compound, symmetry, experimental value, theory, result
CaB2O4-I, -, density = 2.7 g/cm³ (orthorhombic), HSE, calculated direct band gap 7.21 eV; D_calc 2.67 g cm⁻³; energy relative to competing phases 24 meV/atom
triclinic VZn2BiO6, P-1, "band gap = 2.4 eV (powder, diffuse reflectance)", r²SCAN, calculated direct band gap 3.02 eV